DFT results

Ba3OS2 (P-3m1), P3m1 order with 17% unlike pairs
functional: TASK
hole effective mass (harmonic mean over directions): 0.770 m₀

CoNbGe (Pnma)
functional: r2SCAN meta-GGA
mean density of states in a window of roughly ±0.4 eV centred on E_F: 0.538 states/eV per atom

CsReCl6 (R-3m), at 3 GPa
functional: TASK
mean density of states in a window of roughly ±0.2 eV centred on E_F: 0.511 states/eV per atom
spin polarisation near the Fermi level: 100 %
maximum local spin moment: 1.911 Bohr magnetons

ScCu2Zn (P4/mmm)
functional: HSE06 hybrid DFT
remark: without LO-TO splitting
highest optical phonon frequency at Γ: 210 1/cm

MgPb2ZnTe4 (Pmm2)
functional: vdW-DF3-opt2
remark: doubtful
hole effective mass (harmonic mean over directions): 0.420 m₀

C₁₀H₈As₃O₆V (C2)
functional: r2SCAN+D3(BJ)-ATM
electron effective mass m*: 1.09 m₀

Zn₂Ag₂Sr₃Sb₄ (P3̄m1), +6.75% [11̄00]/[0001] shear strain
functional: r2SCAN meta-GGA
mean nearest-neighbour distance: 2.914 Å
shortest bond length from Sr to its first coordination sphere: 3.360 Å
d_max from Sr to its first coordination shell: 3.877 Å

Li₂O (Pnma), uniaxial strain ε = +0.75% along [001]
functional: HSE06 hybrid DFT
atomic volume: 8 Å^3/atom
observed: unstrained Li2O (Fm-3m): volume = 8.22 Å³/atom (diffraction)